Crystal & Symmetry & Method & Average volume per atom [Å3/atom] & measured \\
\hline
GaAs (gallium arsenide) & - & HSEsol & 22.3 & volume = 22.59 Å³/atom (diffraction) \\
ZnAs2 & P21/c & vdW-DF3-opt2 & 23.5 & volume = 23.29 Å³/atom (diffraction) \\
chalcopyrite CuGaTe2 & I-42d & vdW-DF-cx & 27.2 & - \\
Heusler Co2FeGe & Fm-3m, #225 & HSEsol & 11.3 & - \\
Li(H2SeO3)(HSeO3) & Pc & optB88-vdW & 10.8 & volume = 10.77 Å³/atom (diffraction) \\
dimorphite (tetraarsenic trisulfide) & Pnma, #62 & r2SCANh & 29.3 & volume = 26.28 Å³/atom (diffraction) \\
demicheleite-(Cl) (BiSCl) & Pnma & HSE06 & 28.3 & volume = 25.79 Å³/atom (diffraction) \\
EuCdGeS4 & Ama2 & PBE+D3 & 23.1 & - \\
rock-salt magnesium sulfide & Fm-3m, #225 & BLYP & 18.5 & volume = 17.61 Å³/atom (diffraction) \\
orthorhombic calcium chloride & Pnnm, #58 & AM05 & 28.4 & volume = 28.09 Å³/atom (diffraction) \\
B19 TiPt & Pmma, #51 & vdW-DF3-opt2 & 15.3 & TiPt (Pm-3m): volume = 16.26 Å³/atom (diffraction) \\
olivine-type cadmium orthogermanate & Pnma, #62 & r2SCAN+rVV10 & 13.6 & volume = 13.54 Å³/atom (diffraction) \\
FeSi-type osmium monosilicide & P2_13, #198 & r2SCAN0 & 13.2 & volume = 13.22 Å³/atom (diffraction) \\
ScAlO3 perovskite & Pnma & r2SCAN, at 300 K with vibrations & 9.4 & volume = 9.30 Å³/atom (293 K, diffraction) \\
sillenite Bi12GeO20 & - & r2SCAN+D4 & 15.8 & volume = 15.82 Å³/atom (diffraction) \\
Pd3Si & Pnma & optB88-vdW & 14.9 & - \\